PBE+U predicts that YFe4Ni3O12 in Im-3 has a lattice parameter along the a axis of 7.460 Å.

When NiFe (P4/mmm) is measured, the volume is 11.49 Å³/atom (diffraction). GGA-PBEsol gives NiFe in P-6m2 a volume of 10.7 Å^3/atom.

PBEsol+D3(BJ) predicts that ZnSnO2 in Pmm2 (pressurized to 2 GPa) has a calculated minimum direct band gap of 1.320 eV.

RPBE gives TaAl2 in Cmmm a volume of 16.4 Å^3/atom.

GGA-PBE gives NbC (niobium(IV) carbide) in P63/mmc a density of states N(E) averaged over approximately E_F ± 0.2 eV of 0.480 states/eV per atom, a mean carrier speed at the Fermi energy of 4.144 10⁵ m/s, a polarization-averaged intraband plasma energy of 5.285 eV, an intraband plasma energy for polarisation parallel to the basal plane of 3.984 eV, a Drude plasma energy ħω_p along the c axis of 7.213 eV and an orientationally averaged ρλ figure of merit of 9.949 10⁻¹⁶ Ω m².

r2SCAN meta-GGA predicts that VO2 (vanadium(IV) oxide) in I4/mmm (+1% biaxial strain parallel to (100), zero out-of-plane strain) has a net magnetization of 0.33 μB/atom.

PET-OMat-S (machine-learned potential) gives ZrMoH in Amm2 an E_form of -0.07 eV per atom.

r2SCAN meta-GGA gives CdZnO2 in P3m1 (ε_biax = -1.5% in the (0001) plane) an ε_zz (z normal to the (0001) plane) of 1.433 %.

DFT-LDA gives RbLaSn2S6 in P4/mmm a density of states N(E) averaged over approximately E_F ± 0.2 eV of 0.184 states/eV per atom.

PET-OMat-S (machine-learned potential) predicts that NbMo2CrN4 in P2/m has a lowest Γ-point phonon frequency excluding acoustic modes (imaginary reported as negative) of -101.7 cm-1.

WC predicts that Ti2Ni2GeSi in P21/m (remark: doubtful: the average over energy may be far from the value at the Fermi level itself, and can even change the other way) has a density of states N(E) averaged over approximately E_F ± 0.4 eV of 0.553 states/eV per atom.

optB88-vdW predicts that C14 SrMg2 in P63/mmc has a calculated VBM–CBM gap of 0.00 eV.

optB86b-vdW gives SnGe2S3 in Cm a calculated minimum direct band gap of 0.421 eV.

When unstrained IrO2 (P42/mnm) is measured, the volume is 10.68 Å³/atom (diffraction). GGA-PBEsol predicts that IrO2 (iridium dioxide) in P42/mnm (ε_biax = -0.75% in the (001) plane) has a volume of 10.5 Å^3/atom.

GGA-PBEsol predicts that InBN2 in R-3m has an E_form of 0.75 eV per atom.

Experimentally, RuO2 (P42/mnm) has a formation enthalpy of -72.8 kcal/mol (298 K). GGA-PBE predicts that rutile ruthenium oxide has an E_form of -1.02 eV per atom.

LAK gives SbFeO3 in R3c (spins alternating (0001) planes) a net magnetization of 0.00 μB/atom.

GGA-PBE predicts that trigonal dititanium carbide in R-3m (ε_biax = -1% in the (10-10) plane) has a volume of 13.1 Å^3/atom.

rev-vdW-DF2 predicts that MgSnO2 in P4/nmm has a volume of 17.4 Å^3/atom.

When ZnGeAs2 (I-42d) is measured, the formation enthalpy is -73.2 kJ/mol. GGA-PBE gives ZnGeAs2 (zinc germanium diarsenide) in R3m an E_form of -0.11 eV per atom.

SevenNet-l3i5 (machine-learned potential) predicts that Cu3S2Se in P-6m2 (ε_biax = -1.5% in the (0001) plane) has an elastic strain energy of 4.779 meV/atom and a mean in-plane stress (negative in compression) of -2.900 GPa.

GGA-PBEsol predicts that VNb2TaO8 in Cmm2 (ε_biax = -0.5% in the (001) plane) has a density of states N(E) averaged over approximately E_F ± 0.4 eV of 0.478 states/eV per atom, a spin polarization near E_F of 28.25 %, a max. atomic spin moment m_s of 1.944 μB, an elastic strain energy of 0.707 meV/atom and a mean in-plane stress (negative in compression) of -1.718 GPa.

GGA-PBEsol gives NaMgGa8 in C2/m (remark: doubtful) a density of states N(E) averaged over approximately E_F ± 0.2 eV of 0.260 states/eV per atom.

r2SCAN meta-GGA gives TaNb3As2P2 in Pmm2 (uniaxially strained by +2.4% along [001]) a d_max from Ta to its first coordination shell of 2.610 Å and an average lateral strain of -0.615 %.